Simulation summary

GGA-PBEsol gives the (10-10) facet of intermetallic Be2Mn (P6_3/mmc) (7.1 Å film) (remark: doubtful) a workfunction of 4.78 eV.
GGA-PBEsol gives the (100) facet of rutile-type palladium(II) fluoride (P4_2/mnm) (9.6 Å film) a workfunction of 6.70 eV.
GGA-PBEsol gives the (110) facet of intermetallic TiVFe2 (P4/mmm) (6.1 Å film) a workfunction of 4.58 eV.
GGA-PBE predicts that the (010) facet of titanium molybdenum germanide TiMoGe2 (P-6m2) (9.1 Å film) has a workfunction of 3.97 eV.
r2SCAN+rVV10 gives the (100) surface of LaFeSi (P4/nmm) (8.1 Å film) a workfunction of 3.27 eV. Experimentally, LaFeSi (P4/nmm) has a work function of 3.2 eV (powder).
r2SCAN meta-GGA gives the (010) facet of zirconium titanium silicide ZrTiSi2 (P2_1/m) (7.4 Å film) a workfunction of 3.75 eV.
GGA-PBEsol gives the (11-20) surface of WC-type NbN (P-6m2) (8.8 Å film) a workfunction of 4.16 eV. In the lab, NbN (phase not stated) shows a work function of 3.92 eV.
r2SCAN+D3(BJ) gives a sheet of WTe2 (Pmn21) (2 layers) a workfunction of 4.62 eV. In the lab, WTe2 (Pmn21) shows a work function of 4.9 eV ((001) face, laser ARPES).
vdW-DF-cx gives the (001) facet of nickel (8.8 Å film) a workfunction of 5.08 eV. When it is measured, the work function is 5.22 eV ((001) face).
r2SCAN meta-GGA gives the (100) facet of tungsten ruthenium nitride WRuN (P4/nmm) (4.2 Å film) a workfunction of 4.64 eV.
optB86b-vdW gives a (001) surface slab of intermetallic NiCu6 (about 8 Å thick ({311} on the underlying cubic axes), with Au for the outermost Cu) a workfunction of 5.22 eV.
GGA-PBEsol predicts that the (100) facet of cobalt hafnium silicide Co2HfSi2 (I4/mmm) (7.4 Å film) has a workfunction of 4.66 eV.